DFT results

Hf$_5$Li [No. 189] was studied in SevenNet-0 (machine-learned potential), where its Voigt–Reuss–Hill shear modulus equals 14.99 GPa, its E$_{VRH}$ equals 42.67 GPa, its second-order elastic constant C$_{11}$ equals 109.2 GPa, its second-order elastic constant C$_{12}$ equals 77.98 GPa, its second-order elastic constant C$_{13}$ equals 88.07 GPa and its second-order elastic constant C$_{33}$ equals 114.0 GPa.
Within GFN1-xTB (tight binding), Sn$_5$Si$_3$ [No. 156] is found to have a second-order elastic constant C$_{44}$ of 15.82 GPa, a Voigt-Reuss-Hill Poisson ratio ν$_{VRH}$ of 0.346, a theoretical Vickers hardness (H$_v$, empirical model) of 2.659 GPa, a longitudinal sound speed in the polycrystalline material of 3.939 km/s, a polycrystalline transverse sound velocity of 1.909 km/s and a θ$_D$ from the mean sound velocity of 207.6 K.
Hf$_5$SiN$_8$ [No. 166] was studied in PET-MAD-S 1.6 (machine-learned potential) (remark: without LO-TO splitting), where its maximum zone-center phonon frequency (no LO-TO splitting) equals 838 cm-1.
Within Stillinger-Weber (force field), HgCd3S2Se2 [Pmm2] is found to have a lowest Γ-point phonon frequency excluding acoustic modes (imaginary reported as negative) of 59.11 cm-1.
Within LDA, LaYO3 [P-3m1] (+3.6% biaxial strain in the (0001) plane, other dimensions held) is found to have an avg. NN distance r$_{NN}$ of 2.362 angstrom, a shortest center-to-vertex distance in the O coordination polyhedron of 2.240 angstrom and a largest O–ligand distance in the first coordination shell of 2.911 angstrom.
Within LDA, InAl2 [P-3m1] is found to have a near-Fermi-level density of states (DOS, window half-width ≈ 0.2 eV) of 0.424 states/eV per atom and a mean Fermi velocity ⟨v$_F$⟩ of 12.93 10⁵ m/s.
Within PBE, CdFeO2 [Pmmm] is found to have a near-Fermi-level density of states (DOS, window half-width ≈ 0.4 eV) of 0.681 states/eV per atom and a maximum local spin moment of 3.443 μ_B.
Within PBEsol, ZnCoOS [No. 156] (+1.2% biaxial strain in the (0001) plane) is found to have a total magnetic moment per atom of 0.74 Bohr magnetons per atom.
Within PBEsol, GeSi2O6 [C222] (+1% uniaxial strain along [100]) is found to have an effective mass of electrons of 0.54 m_e.
Within PBEsol, CoZrSi$_4$ [No. 38] (on the lattice of ZrPtSi4) is found to have a near-Fermi-level density of states (DOS, window half-width ≈ 0.2 eV) of 0.616 states/eV per atom.
Pb$_2$MgO$_3$ [No. 99] was studied in rev-vdW-DF2, where its volume equals 18.3 Å³/atom.
Sc3GaO6 [R3] was studied in PBEsol (remark: doubtful), where its reciprocal of the direction-averaged inverse hole effective mass equals 1.513 m_e.
Within rev-vdW-DF2, Ge2Pb5C5 [P3m1] is found to have a near-Fermi-level density of states (DOS, window half-width ≈ 0.4 eV) of 0.381 states/eV per atom.
Within PBEsol, Pd$_5$Ni$_4$Co [No. 187] (on the lattice of CoNi4Cu5) is found to have a calculated band gap of 0.00 eV.
SnGe4Si7 [Cm] was studied in PBEsol, where its ΔE$_f$ equals 0.06 eV per atom.
Within LDA, SbBN2 [P-3m1] (+3% uniaxial strain along [0001]) is found to have a reciprocal of the direction-averaged inverse hole effective mass of 0.561 m_e.
VMn [Pm-3m] (-1% biaxial strain in the (001) plane) was studied in PBEsol, where its calculated band gap equals 0.00 eV.
Within PBE, Al$_4$Mn [No. 229] (on the lattice of MnGa4) is found to have a maximum local spin moment of 0.984 μ_B.
Within AM05, ZnPbS$_2$ [No. 166] (on the lattice of PbCdS2) is found to have a calculated band gap of 0.25 eV.
Cu3AsS4 [Pmn21] (+0.5% biaxial strain in the (001) plane) was studied in PBE, where its a-axis lattice constant equals 7.521 angstrom, its lattice constant b equals 6.528 angstrom, its c-axis lattice parameter equals 6.185 angstrom, its mass per unit volume equals 4.307 g/cc, its avg. NN distance r$_{NN}$ equals 2.297 angstrom and its shortest center-to-vertex distance in the Cu coordination polyhedron equals 2.298 angstrom. Measurements on Cu3AsS4 (Pmn21) find a = 7.426, b = 6.452, c = 6.163 Å (diffraction, on the paper's own axes). Measurements on unstrained Cu3AsS4 (enargite, Pmn21) find a density of 4.463 g/cm³ (299 K).
GeSc$_2$Se$_2$Te$_2$ [No. 119] (-1% biaxial strain in the (001) plane) was studied in PET-OMat-S (machine-learned potential), where its volume equals 26.1 Å³/atom.
Cu2PbO2 [C2/c] (-2.25% biaxial strain in the (010) plane, other dimensions held) was studied in HSE06, where its calculated E$_g$ (direct) equals 1.645 eV. As measured, unstrained Cu2PbO2 (C2/c) has a band gap of 1.7 eV (powder, optical measurement).
Within LDA, RbYCuN2 [P-4m2] is found to have a volume of 19.8 Å³/atom.
Within PBEsol, Y$_3$Si$_6$N$_{11}$ [No. 100] (+0.5% biaxial strain in the (001) plane) is found to have a calculated band gap of 3.02 eV.